| formula | space group | case | measured | method | remark | result |
|---|---|---|---|---|---|---|
| Cs2BaClI3 | Immm | - | - | PET-OMat-S (machine-learned potential) | without LO-TO splitting | ω$_{max}$(Γ) 208 cm⁻¹ |
| dilithium molybdate (Li$_2$MoO$_4$) | #227 | - | Li2MoO4 (R-3): volume = 13.49 Å³/atom (150 K, diffraction) | LAK | - | average volume per atom 10.8 A^3/atom |
| Sc4Mn4PbSi3 | I4mm | no spin | - | DFT (PBEsol) | - | D(E) averaged from about 0.4 eV below to about 0.4 eV above E$_F$ 0.893 states/eV per atom; energy relative to the FM-initialized state 23.67 meV per Mn atom |
| InTe3 | Cmcm | - | - | rev-vdW-DF2 | - | D(E) averaged from about 0.2 eV below to about 0.2 eV above E$_F$ 0.418 states/eV per atom |
| rock salt uranium arsenide | - | - | - | r2SCAN meta-GGA | - | total magnetic moment per atom 1.38 Bohr magnetons per atom |
| VAu3 | P63/mmc | - | - | MACE-MPA-0 (machine-learned potential) | not the ground state | Hill shear modulus 35.22 GPa; Young's modulus (Voigt–Reuss–Hill average) 97.02 GPa; C$_{11}$ 174.3 GPa; C$_{12}$ 114.9 GPa; C$_{13}$ 99.96 GPa; C$_{33}$ 209.4 GPa |
| LaTiTaO6 | P-31c | - | - | MN15 | - | computed smallest valence-to-conduction band gap at the same k-point 7.214 eV |
| Fe2 Ga1 Si1 | #123 | - | - | HSE06 hybrid DFT | doubtful: it includes the strain energy of another functional's geometry | E$_{form}$ 0.25 eV per atom |